Computed values

trigonal ordered CuIn0.5Ga0.5O2 in P-3m1, no. 164, superlattice period 1 + 1 by MACE-MPA-0 (machine-learned potential) -> volume per atom 12.9 Å3/atom
orthorhombic TaVCo6 in Cmmm, no. 65, superlattice period 1 + 1 by DFT-PBE -> net magnetization 0.52 μB/atom
cubic BaSrZnMoO6 in F-43m, no. 216, superlattice period 1 + 1 by DFT-PBEsol (remark: doubtful) -> harmonic mean of the directional hole effective masses 0.691 m_0
Ba2AgAuBi2 in P-3m1, 2 + 2 superlattice by PET-OMAD-S (machine-learned potential) -> heat of formation -0.71 eV atom⁻¹
1T-titanium diselenide in P-3m1, no. 164 by PBE+D3(BJ) -> volume per atom 20.5 Å3/atom [measured: volume 21.80 Å³/atom (diffraction)]
monoclinic ordered Hf0.5Zr0.5Se0.5S0.5Te in Pm, no. 6, superlattice period 1 + 1 by PBE+D3(BJ) -> heat of formation -1.17 eV atom⁻¹
NiSO, 2D sheet by DFT (LDA) (remark: doubtful: it includes the strain energy of another functional's geometry) -> heat of formation -0.50 eV atom⁻¹
L12-ordered Fe3Pt by WC -> net magnetization 1.97 μB/atom [measured: saturation moment per atom 2.2 μB (Cu3Au (L1_2) type, ordered, extrapolated to 0 K, magnetization)]